trigonal GaAl5Sb6 in P3m1 by DFT (LDA) -> V/N 28.3 Å³ per atom
wurtzite AlN in P63mc by GW (G0W0@PBE) -> calculated VBM–CBM gap 5.60 eV [measured: band gap 6.0 eV (wurtzite, 300 K)]
WZ InP by RPBE+D3 -> compression modulus 60 GPa [measured: InP (F-43m): bulk modulus 72.5 GPa]
rhombohedral HfWCSi in R3m, (0001) biaxial strain, ε = +0.8% by DFT (r2SCAN) -> V/N 14.3 Å³ per atom
LuGa3 in Pm-3m by PW91 -> DOS within ~0.2 eV of E_F 0.378 states/eV per atom, mean magnitude of the group velocity on the Fermi surface 8.049 10⁵ m/s
tetragonal NaSr2CBr in P4mm, -0.75% uniaxial deformation along [100] by DFT (PBE) -> V/N 30.7 Å³ per atom
rock-salt BaSe in Fm-3m, at 2 GPa by GW (G0W0@LDA) -> calculated minimum direct energy gap 2.945 eV [measured: BaSe (NaCl type, Fm-3m) at ambient pressure: smallest direct gap 3.66 eV (single crystal, 2 K, direct gap at X point)]
monoclinic ZrNb2WN4 in Cm by DFT (PBE) -> density 9.695 g/cm3, ⟨d_NN⟩ 2.215 Å, unit-cell parameter a 12.81 Å, lattice constant b 2.950 Å, length of lattice vector c 5.106 Å, β (conventional cell) 113.4 deg
TiWRu3Ni3 in Pmm2, +1.5% biaxial strain in the (100) plane by PET-OMat-S (machine-learned potential) -> energy relative to the unstrained structure 4.762 meV atom⁻¹, mean biaxial stress (tension positive) 3.689 GPa
HfTiO4 in I-4m2, +2% biaxial strain in the (001) plane by LDA+U -> V/N 12.6 Å³ per atom
ZrMoN2 in P-3m1, +1% biaxial strain in the (11-20) plane by DFT (PBE) -> strain perpendicular to the (11-20) plane -0.660 %
FeB-type TiSi in Pnma by DFT (PBE) -> V/N 14.9 Å³ per atom
orthorhombic SnSiO4 in Cmmm, under an applied pressure of 6 GPa by DFT (PBE) -> harmonic mean of the directional hole effective masses 1.376 m₀
rhombohedral Pb3CdS4 in R-3m by DFT (LDA) -> conduction-band effective mass 0.15 m₀
GeSiO4 in P21/c, +1% uniaxial strain along [010], other dimensions held by PW91 -> calculated minimum direct energy gap 2.958 eV
tetragonal Mn2SeTe in P-4m2 by PET-OMat-S (machine-learned potential) (remark: not the ground state) -> V/N 28.9 Å³ per atom
W4S5Se3 in P3m1 by GFN1-xTB (tight binding) -> V/N 17.6 Å³ per atom
rhombohedral HfZr2WF12 in R-3m by DFT (LDA) -> DOS within ~0.4 eV of E_F 0.512 states/eV per atom
tetragonal NiCuAl2 in P4mm, with the lattice vectors of PtCuAl2 by DFT (r2SCAN) -> ⟨d_NN⟩ 2.550 Å, mean bond length between the Ni site and its 12 nearest neighbours 2.627 Å
rhombohedral AgCu3Co2Bi2 in R3m by DFT (PBEsol) -> ΔE_f 0.34 eV atom⁻¹
monoclinic LiAuI4 in P21/c, (001) biaxial strain, ε = +0.5% by PET-OMAD-S+D3(BJ) (machine-learned potential) -> V/N 29.4 Å³ per atom [measured: unstrained LiAuI4 (P21/c): volume 33.09 Å³/atom (diffraction)]
cubic MoNi2Al in Fm-3m by DFT (PBE) -> C44 99.59 GPa, VRH Poisson's ratio 0.404
rhombohedral Mn2SSe in R-3m, (10-10)-layered antiferromagnetic order by DFT (PBE) -> V/N 18.1 Å³ per atom
HfZrS3Se in P3m1, +2% uniaxial strain along [0001], other dimensions held by HSE06@PBE -> calculated VBM–CBM gap 1.22 eV